Computed values

Mo2 S1 Se2 Te1 (P3m1, #156), under biaxial strain of +3% in the (0001) plane
functional: r2SCAN+rVV10
ΔE vs. the undeformed cell: 23.57 meV atom⁻¹
avg. in-plane stress (+ = tension): 5.876 GPa

Al2 Cu3 Pt3 (Pmmm, #47)
functional: DFT-PBEsol
V/N: 13.3 Å³ per atom

S3 Se3 V1 W2 (Cm, #8)
functional: rev-vdW-DF2
enthalpy of formation: -0.78 eV per atom

Ta3V2CN4 (P3m1)
functional: DFT-PBEsol
density of states within about 0.2 eV of the Fermi energy: 0.357 states/eV per atom
G_H: 228.2 GPa
Hill-averaged Young's modulus: 559.3 GPa
C11: 614.4 GPa
C12: 208.2 GPa
C13: 142.6 GPa

NiZnC6N6 (Fm-3m)
functional: DFT-r2SCAN
hole conductivity effective mass (directional harmonic mean): 1.200 m_e

KHfTe2 (R3m)
functional: DFT-PBEsol
lowest q = 0 optical phonon frequency ν_opt (minus sign if imaginary): 90.38 cm⁻¹

Co1 Ir1 Pt2 Sc4 (R-3m, #166), constrained to the Sc4IrCoNi2 lattice
functional: DFT-PBEsol
density of states within about 0.2 eV of the Fermi energy: 0.627 states/eV per atom
electron spin polarization in an energy window around E_F: -6.28 %
maximum local spin moment: 0.483 μB

B1 Li1 Se2 (I-42d, #122), -1.5% uniaxial deformation along [001]
functional: DFT-HSE06
average strain perpendicular to the loading direction: 0.549 %

Hf3 Ta3 Ti2 (Immm, #71)
functional: DFT-r2SCAN
density of states within about 0.2 eV of the Fermi energy: 1.744 states/eV per atom

Eu3 Pt4 Sc1 (P4/mmm, #123)
functional: SevenNet-0 (machine-learned potential)
V/N: 22.1 Å³ per atom

Ir4 Mg2 Si4 Sr1 (I-42m, #121), -3% uniaxial deformation along [100]
functional: DFT-HSE06
calculated band gap E_g: 0.00 eV

Au1 Ca1 La1 Zn1 (F-43m, #216)
functional: HSEsol
density of states within about 0.2 eV of the Fermi energy: 0.542 states/eV per atom
average band velocity magnitude at E_F: 4.841 10⁵ m/s

Ca1 Mo1 O4 (P4/nbm, #125)
functional: PET-OMat-S (machine-learned potential)
V/N: 13.4 Å³ per atom
experiment: Ca1 Mo1 O4 (I41/a): volume = 12.99 Å³/atom (298 K, diffraction)

Al3 Ga5 S1 Se7 (P3m1, #156), [11-20], [0001] shear strain component = +4.5%
functional: r2SCAN+D3(BJ)
mean nearest-neighbor separation: 2.433 Å
shortest Ga nearest-neighbour distance: 2.373 Å
maximum distance from Ga to its first-shell neighbors: 2.481 Å

Sn2 Sr3 Zn2 (Immm, #71), under biaxial strain of +3% in the (001) plane
functional: DFT-r2SCAN
maximum distance from Zn to its first-shell neighbors: 2.728 Å
strain perpendicular to the (001) plane: -1.649 %

Sb2 Y1 (P4/nmm, #129), constrained to the USb2 lattice
functional: DFT-HSE06
calculated band gap E_g: 0.00 eV